Li$_7$Ag$_{32}$AuF$_{40}$ [P4, #75] was studied in r2SCAN (remark: the magnetic order is undecided), where its total magnetic moment per atom equals 0.0 μB per atom. The (10-12) surface of LaNiZn [P-62m] (no spin) was studied in r2SCAN, where its work function φ equals 3.0 eV. Fe$_2$Ti$_3$O$_8$ [P4$_3$2$_1$2, #96] was studied in r2SCAN+U, where its bulk elastic modulus equals 132 GPa. Within r2SCAN, LiSr7Ir16O48 [P31m] is found to have a maximum local moment m$_{max}$ of 0.76 μB, a magnetisation μ$_{0M}$ of 0.13 T and an energy by which FM order is favored over the best competing order of -13 meV per magnetic atom. Within r2SCAN, the (0001) surface of Hf3Hg2B5 [P-3m1] is found to have a work function φ of 4.6 eV. Within r2SCAN, the Fe$_2$Pd$_2$PtAl(20-1) surface [P2/m, #10] is found to have a work function φ of 4.8 eV. Within r2SCAN, BiVO4 [P21/m] is found to have a V/N of 15 A^3/atom. Experimentally, BiVO4 (Pbcn) has a volume of 13.46 Å³/atom (diffraction). Cs$_2$K$_2$Mg$_3$F$_{10}$ [I4/mmm, #139] was studied in r2SCAN, where its bulk elastic modulus equals 50 GPa. Within r2SCAN+U, La3Fe2CrO9 [I212121] is found to have a computed band gap of 2.4 eV. BaSrTiGeO$_6$ [F-43m, #216] was studied in HSE06, where its computed band gap equals 4.3 eV. Within r2SCAN+rVV10, the BaLaPdGe(001) surface [Pmmn, #59] is found to have a work function φ of 2.1 eV. Within r2SCAN, MgS$_2$O$_7$ [P-1, #2] is found to have a V/N of 14 A^3/atom. BaBiO$_3$ [Pnma, #62] was studied in PBEsol, with faces that a learned potential relaxed and DFT didn't, where its formation energy of a 5 nm nanoparticle from MLIP-relaxed slabs (no DFT relaxation) equals -1.752 eV per atom. Within r2SCAN+D4, BiSb$_3$Te$_6$ [R-3m, #166] is found to have a V/N of 34 A^3/atom. Within r2SCAN, the MgMnSc$_4$Se$_8$(110) surface [F-43m, #216] is found to have a r2SCAN E$_{ads}$(NH$_3$, molecular) of -1.29 eV. AlTiO₃ [Cc] was studied in r2SCAN+U, where its rigidity modulus equals 103 GPa and its modulus of elasticity in tension equals 266 GPa. Within r2SCAN, a neutral O vacancy in SrPb2Ir3O11 [Pn-3] is found to have a change in total supercell magnetisation on introducing a vacancy of 0.03 μB. The (001) surface of BiInSn2O8 [Immm] (on: anion) was studied in r2SCAN, where its adsorption energy of atomic hydrogen on a surface anion equals -2.53 eV. Within r2SCAN, Sc$_6$Hf$_4$C$_8$Bi [P2$_1$/m, #11] is found to have a V/N of 15 A^3/atom. Within r2SCAN+rVV10, CuInSnSe$_4$ [I-4, #82] is found to have a total magnetic moment per atom of 0.0 μB per atom. MgFeTa4O12 [Cmmm] was studied in r2SCAN, where its E$_f$ equals -2.9 eV per atom. Within r2SCAN, Mg$_2$As$_2$O$_7$ [P2$_1$/c, #14] is found to have a computed smallest direct gap of 3.79 eV. Zn$_5$Re$_2$N$_8$ [P-42m, #111] was studied in r2SCAN, where its D$_{calc}$ equals 7.05 g/cm^3, its energy relative to the most stable decomposition products equals 61 meV atom⁻¹ and its atomization energy per atom equals 4.13 eV per atom. Within r2SCAN, Cs$_2$Ba$_3$Mo$_3$Re$_2$O$_{20}$ [Cc, #9] is found to have a percentage of total facet area from the dominant form in the equilibrium morphology of 63 %.